DFT results

MACE-MPA-0 (machine-learned potential) gives substitutional nitrogen on the carbon site ($\mathrm{N_{C}}$) (4-fold site) in monoclinic SnSi$_{7}$C$_{2}$Ge$_{6}$ (space group Cm) (on 1 of 6 sublattice sites) a substitution energy E$_{sub}$ of -1.08 eV.

SevenNet-l3i5 (machine-learned potential) gives Na4MgSiGeSe6 (space group P1) a heat of formation of -0.92 eV atom⁻¹.

LDA gives trigonal TiCu$_{2}$F$_{8}$ (space group P$\bar{3}$m1) a D(E) averaged from about 0.4 eV below to about 0.4 eV above E$_{F}$ of 0.959 states/eV per atom, a near-E$_{F}$ spin polarization of -13.04 % and a largest local spin magnetic moment μ$_{spin}$ of 0.134 μB.

HSE06 predicts that the (100) surface of ZnInNO (space group Pca21) (11.7 Å film) has an E$_{surf}$ of 1.17 J m-2.

r2SCAN predicts that VCuAl (space group P4/nmm) has a lattice parameter a of 3.066 angstrom and a c of 8.436 angstrom.

HSE06 predicts that substitutional silicon on the bismuth site ($\mathrm{Si_{Bi}}$) in hexagonal Sc$_{6}$MnBi$_{2}$ (space group P$\bar{6}$2m) (x_Si = 25%) has a D(E) averaged from about 0.4 eV below to about 0.4 eV above E$_{F}$ of 0.291 states/eV per atom, a near-E$_{F}$ spin polarization of 16.47 %, a net μ$_{spin}$ per cell of 2.385 μB and a largest local spin magnetic moment μ$_{spin}$ of 4.012 μB.

r2SCAN gives a neutral scandium vacancy ($\mathrm{V_{Sc}}$) in hexagonal Mg$_{2}$Sc$_{3}$Pd$_{3}$ (space group P6$_{3}$/mcm) (32-atom supercell, referenced to the pure elements) an E$_{f}$ of 2.82 eV.

r2SCAN gives a neutral N-on-B antisite in Ga3BN2As2 (space group Cm) (32-atom cell) (remark: doubtful: the result may have an error that comes from the set-up or the analysis) an avg. 1NN radial relaxation around the defect (+ outward, − inward) of 0.159 angstrom.

HSE06 gives the (101) surface of rutile SnO2 (space group P42/mnm) (8.0 Å film) a calculated smallest direct gap of 2.246 eV. In experiments on bulk SnO2 (rutile, P42/mnm), the band gap is 3.8 eV (powder, UV-vis-NIR diffuse reflectance).

r2SCAN+D3(BJ)-ATM predicts that a neutral Si-on-C antisite in Zr4SiC2 (space group P21/m) (28-atom cell, from the pure elements) has an E$_{f}$ of 1.99 eV.

LDA predicts that the (100) face of tetragonal HfVGa (space group P4/nmm) (9.2 Å slab) has a work function Φ of 4.14 eV.

SevenNet-l3i5 (machine-learned potential) gives La substituting for Ta in C15 TaCo2 (space group Fd-3m) (1 in 8) a substitution energy E$_{sub}$ of 1.41 eV.

LDA gives a neutral thallium vacancy ($\mathrm{V_{Tl}}$) (site 2 of 2) in rhombohedral ScTl$_{2}$InBr$_{6}$ (space group R3) (30-atom supercell, referenced to the pure elements) (remark: doubtful: it includes the strain energy of another functional's geometry) an E$_{f}$ of 2.08 eV.

SevenNet-0 (machine-learned potential) gives the (010) face of monoclinic NbCuTe$_{2}$ (space group P2$_{1}$/m) (3.8 Å slab) an E$_{surf}$ of 0.31 J m-2.

r2SCAN gives the (001) face of tetragonal LaRh$_{4}$Sn$_{6}$ (space group I$\bar{4}$2m) (4.8 Å slab) a D(E) averaged from about 0.2 eV below to about 0.2 eV above E$_{F}$ of 0.435 states/eV per atom.

HSE06 gives a neutral silver vacancy ($\mathrm{V_{Ag}}$) in monoclinic NaY$_{2}$AgSe$_{4}$ (space group P2/m) (32-atom supercell, referenced to the pure elements) (remark: doubtful: it includes the strain energy of another functional's geometry) an E$_{f}$ of 1.29 eV.

HSE06 predicts that the (101) surface of Sr2BiF2 (space group I4/mmm) (7.8 Å film) has a D(E) averaged from about 0.2 eV below to about 0.2 eV above E$_{F}$ of 0.233 states/eV per atom.

HSE06+D3(BJ) predicts that a neutral S-on-Se antisite in SnPtS3Se (space group Cm) (36-atom cell) has a calculated largest energy gap near the Fermi level of 1.359 eV and a calculated energy gap between occupied and unoccupied states of 1.359 eV.

PBEsol+D3(BJ) predicts that trigonal Bi$_{6}$Cu$_{2}$SiGeSe$_{14}$ (space group P3) (remark: doubtful: it includes the strain energy of another functional's geometry) has a mixing enthalpy with respect to P63 Bi$_{3}$CuSiSe$_{7}$ and P63 Bi$_{3}$CuGeSe$_{7}$ of 0.562 meV atom⁻¹.

LDA predicts that the (100) face of tetragonal RbMgBi (space group P4/nmm) (9.9 Å slab) has an E$_{vac}$ − E$_{CBM}$ of 3.10 eV.

HSE06 predicts that the (11$\bar{2}$0) face of rhombohedral AlNbC$_{2}$ (space group R$\bar{3}$m) (9.3 Å slab) has a calculated bandgap energy of 0.00 eV.

PBEsol predicts that substitutional tin on the antimony site ($\mathrm{Sn_{Sb}}$) in monoclinic Y$_{4}$SbAsSe$_{2}$ (space group P2/m) (on 1 of 4 sublattice sites) has a substitution energy E$_{sub}$ of 0.80 eV.

PET-OMAD-S+D3(BJ) (machine-learned potential) predicts that trigonal Al$_{2}$In$_{13}$Ga$_{9}$Se$_{24}$ (space group P31m) (intermediate pair) has a pair interaction energy (negative = attractive) of 0.132 eV.

PBEsol predicts that substitutional cadmium on the bismuth site ($\mathrm{Cd_{Bi}}$) in trigonal Hf$_{6}$VBi$_{2}$ (space group P31m) (on 1 of 6 sublattice sites) has a D(E) averaged from about 0.4 eV below to about 0.4 eV above E$_{F}$ of 0.800 states/eV per atom.